Formula & Space group & System & Functional & Remark & Cell volume per atom [Å³ per atom] & expt. \\
\hline
rhombohedral Ag$_6$Au & R$\bar{3}$m & at 7.5 GPa & PET-OMat-S (machine-learned potential) & - & 16.8 & - \\
orthorhombic MnMoNb$_6$ & Fmmm & - & PBEsol & - & 16.3 & - \\
orthorhombic Ge$_2$Hf$_2$Pd$_4$Si$_2$Zr & Immm & - & PBEsol & - & 16.1 & - \\
trigonal In$_3$Ni$_2$ & P$\bar{3}$m1 & - & SevenNet-0 (machine-learned potential) & - & 18.1 & volume = 17.65 Å³/atom (diffraction) \\
MgCo4Ga3 & R-3m & - & PBEsol & - & 11.9 & - \\
tetragonal Br$_5$ClCrCs$_2$ & I4mm & -2.4% biaxial strain in the (001) plane & PET-OMat-S (machine-learned potential) & - & 35.1 & - \\
Sr8SnPbO12 & R-3 & +1% uniaxial strain along [11-20] & r2SCAN & - & 15.9 & - \\
SrCuPb & P63/mmc & - & HSE06 & doubtful: it relaxed to a cell whose proportions differ from the given one's by over 8% & 28.4 & - \\